HSE06 gives half-Heusler lithium zinc arsenide (110) (8.3 Å thick film) a calculated electronic band gap of 1.67 eV. Experimentally, bulk LiZnAs (F-43m) has a band gap of 1.51 eV (300 K, optical absorption edge).

HSE12 predicts that CuPd5Mg4 (101) (P4/mmm) (12.3 Å thick film) has a calculated electronic band gap of 0.00 eV.

r2SCAN+rVV10 gives CdGeTeO6 (11-20) (P312) (7.6 Å thick film) a calculated electronic band gap of 1.23 eV.

HSE06 gives Sc2ZrAl5 (I4/mmm) a calculated electronic band gap of 0.00 eV.

HSE06 gives InAgMg2S4 (010) (Cm) (4.1 Å thick film) a calculated electronic band gap of 3.15 eV.

HSE06 predicts that GaCuLa (10-10) (P-62m) (6.1 Å thick film) has a calculated electronic band gap of 0.00 eV.

HSE06 gives BaNiO2 (Cmcm) a calculated electronic band gap of 2.68 eV.

PBEsol gives Sn2BaTe3 (010) (C2/c) (9.9 Å thick film) a calculated electronic band gap of 0.76 eV.

HSE06 gives La2Mg (001) (Cmcm) (14.3 Å thick film) a calculated electronic band gap of 0.00 eV.

PBEsol predicts that the (110) surface of VNi (P4/nmm) (10.4 Å film) has a calculated electronic band gap of 0.00 eV.

HISS predicts that Ga3PdCa3Ge2 (10-10) (P-62m) (17.9 Å thick film) has a calculated electronic band gap of 0.00 eV.

LDA predicts that a sheet of HfPt3S8 (C2/m) (1 layer) has a calculated electronic band gap of 0.96 eV.